Calculations on Zr2WIn (P4/mmm) with r²SCAN yield a formation energy of -0.19 eV per atom.

Calculations on InAl3Bi4 (Cm) with AM05 yield an average volume per atom of 34.1 Å³/atom.

With r²SCAN, we obtain for BaYZn3Ag (Cc) an average volume per atom of 24.3 Å³/atom.

Calculations on CrIrTe (Cmcm) (+1.2% shear strain between [010] and [001]) with LDA yield a DOS within ~0.2 eV of EF of 0.408 states/eV per atom.

Calculations on SrAg6F8 (R-3) with PET-MAD-S 1.6 (machine-learned potential) yield an average volume per atom of 15.6 Å³/atom.

With PET-MAD-S 1.6 (machine-learned potential), we obtain for V6CN5 (Amm2) a lowest zone-centre optic mode frequency (negative when imaginary) of 152.0 cm^-1.

Calculations on Y4Ag3AuTe2 (Imm2) with r²SCAN yield a formation energy of -0.80 eV per atom.

Experimentally, BaMoO4 (I41/a) has a bulk modulus of 56 GPa (scheelite, high-pressure synchrotron powder X-ray diffraction). With PBEsol, we obtain for scheelite-type BaMoO4 a bulk modulus B of 63 GPa.